Computed values

Compound & Symmetry & Theory & Cell volume per atom [Å³ per atom] & experiment \\
\hline
orthorhombic SrCaCu3O5 & Imm2, no. 44 & MACE-MPA-0 (machine-learned potential) & 12.2 & - \\
monoclinic ordered Hf0.625Zr0.375Si & C2, no. 5 & DFT-PBE & 17.3 & - \\
rhombohedral CoFe & R-3m, no. 166 & MACE-MPA-0 (machine-learned potential) & 11.6 & CoFe (Pm-3m): volume = 11.66 Å³/atom (diffraction) \\
diamond cubic Si & - & DFT-r2SCAN & 20.2 & volume = 20.02 Å³/atom (300 K, diffraction) \\
cubic ordered Cd0.25Mg0.75Se & P-43m, no. 215 & PET-OMat-S (machine-learned potential) & 27.7 & - \\
211 MAX phase Zr2CAl & - & DFT-PBEsol & 17.0 & - \\
orthorhombic GaAl5As5P & Pmm2, no. 25 & DFT (LDA) & 21.9 & - \\
tetragonal ordered Sn0.5Si0.5O2 & I4_1/amd, no. 141 & rigid-ion Morse (force field) & 10.7 & - \\
trigonal ordered Cd0.5Hg0.5Te & P3m1, no. 156 & PBE+D3 & 35.3 & - \\
Si2GeO6 & C222 & DFT (LDA) & 14.4 & - \\
monoclinic Fe3NiAu4 & P2/m, no. 10 & PET-OMat-S (machine-learned potential) & 15.0 & - \\
tetragonal SnS2 & I-42d, no. 122 & DFT-PBE & 30.9 & - \\
monoclinic MoReS4 & Pm, no. 6 & PBE+D3(BJ) & 17.0 & - \\
tetragonal NaAgAu2F8 & I422, no. 97 & PET-MAD-S 1.6 (machine-learned potential) & 14.3 & - \\
hexagonal Be & P6_3/mmc, no. 194 & DFT-PBE & 7.9 & volume = 8.11 Å³/atom (diffraction) \\
monoclinic ordered W0.5Mo0.5SSe & Cm, no. 8 & PET-OMat-S+D3(BJ) (machine-learned potential) & 18.8 & - \\
trigonal PbSi5 & P3m1, no. 156 & DFT-PBEsol & 22.7 & - \\
tetragonal Ca2ZnN2 & I4/mmm, no. 139 & MACE-MPA-0 (machine-learned potential) & 16.3 & volume = 16.26 Å³/atom (diffraction) \\
monoclinic Na2MgSiO4 & Pc, no. 7 & DFT-PBE & 13.1 & volume = 12.65 Å³/atom (diffraction) \\
HfTiSi4 & F222 & DFT-PBEsol & 14.9 & - \\
monoclinic ordered BeSiAs1.5P0.5 & Pm, no. 6 & vdW-DF-cx & 18.6 & - \\
triclinic TiMoWSnS8 & P-1, no. 2 & DFT-r2SCAN & 20.7 & - \\
orthorhombic HfSi2C3 & Cmc2_1, no. 36 & PET-OMat-S+D3(BJ) (machine-learned potential) & 11.7 & - \\
rhombohedral Be3ZnS2Te2 & R3m, no. 160 & PET-OMat-S+D3(BJ) (machine-learned potential) & 19.2 & - \\